Simulation summary

We ran PET-OMat-S (machine-learned potential) on Sn$_{2}$Sb$_{2}$Te$_{5}$ [Cm] and found that its V/N is 34.7 Å^3/atom. When hcp Al is calculated with DFT (LDA), the V/N is 16.0 Å^3/atom. In the lab, Al (Fm-3m) shows a volume of 16.60 Å³/atom (diffraction). We ran LDA (VWN) on YCuIn [P6$_{3}$/mmc] (at the lattice parameters of ScCuIn) and found that its average DOS within approximately ±0.2 eV of the Fermi level is 0.608 states/eV per atom. When NiSnF$_{6}$ [R$\bar{3}$] (uniaxial [0001] strain of -3%) is calculated with DFT (LDA), the V/N is 11.7 Å^3/atom. Measurements on unstrained NiSnF6 (R-3) find a volume of 13.18 Å³/atom (diffraction).